Computed values

[TM] SrCaNI (P-3m1) (remark: doubtful): hole effective mass (harmonic mean over directions) = 3.803 m₀
[PBEsol+D3(BJ)] ordered K0.5Na0.5CuSe (P-3m1): V/N = 20.0 Å³/atom
[HSE06] CrCl3 (R-3c): V/N = 20.8 Å³/atom [expt.: CrCl3 (P3212): volume 22.60 Å³/atom (diffraction)]
[HSE06] Cs2TiF6 (P-3m1): calculated band-gap energy = 7.29 eV
[PBEsol] ordered In0.4Ga0.2Al0.4P (R3m), at 1 GPa: calculated band-gap energy = 1.03 eV
[GW (G₀W₀@PBE)] CaMg2Sb2 (P-3m1): calculated band-gap energy = 1.46 eV
[MACE-MPA-0 (machine-learned potential)] ordered Sc0.4In0.4Al0.2N (R-3m): frequency of the lowest Γ-point optical mode (negative values denote imaginary frequencies) = 85.56 1/cm
[PET-OMAD-S (machine-learned potential)] Ca3ZnO4 (Pm-3m): V/N = 12.6 Å³/atom
[PET-OMAD-S (machine-learned potential)] HfVB2 (Amm2) (remark: without LO-TO splitting): highest Γ-point phonon frequency = 735 1/cm
[MS-B86bl] MgCuAl (I4mm): V/N = 16.0 Å³/atom
[WC] CsRbZnS (F-43m): hole effective mass (harmonic mean over directions) = 0.965 m₀, C13 = 24.63 GPa, C33 = 28.58 GPa
[MACE-MPA-0 (machine-learned potential)] LaAg (Pm-3m), on the lattice of LaIn (remark: without LO-TO splitting): highest Γ-point phonon frequency = 72 1/cm
[PBEsol] Pt3In (I4/mmm): average DOS within approximately ±0.2 eV of the Fermi level = 0.679 states/eV per atom
[HSE06] TaN (P-62m), +0.8% biaxial strain in the (0001) plane: average DOS within approximately ±0.2 eV of the Fermi level = 0.068 states/eV per atom, energy difference ΔE with respect to the unstrained lattice = 3.305 meV/atom, mean in-plane stress σ_∥ (positive = tensile) = 5.846 GPa
[PET-OMat-S (machine-learned potential)] Mg2Hg4Se3S3 (P1): shear modulus (VRH average) = 15.86 GPa, isotropic Young's modulus in the Voigt–Reuss–Hill (VRH) scheme = 42.74 GPa, frequency of the highest optical mode at Γ in the computed cell = 324.9 1/cm, energy of mixing ΔE_mix (reference states: MgHg2S3 and MgHg2Se3, both in space group Imm2) = -3.561 meV/atom, Poisson's ratio ν_H in the Hill approximation = 0.347, longitudinal sound velocity v_l (polycrystalline) = 3.366 km/s
[SevenNet-0 (machine-learned potential)] BaCuSnGe2 (I4mm): ΔH_f = -0.37 eV/atom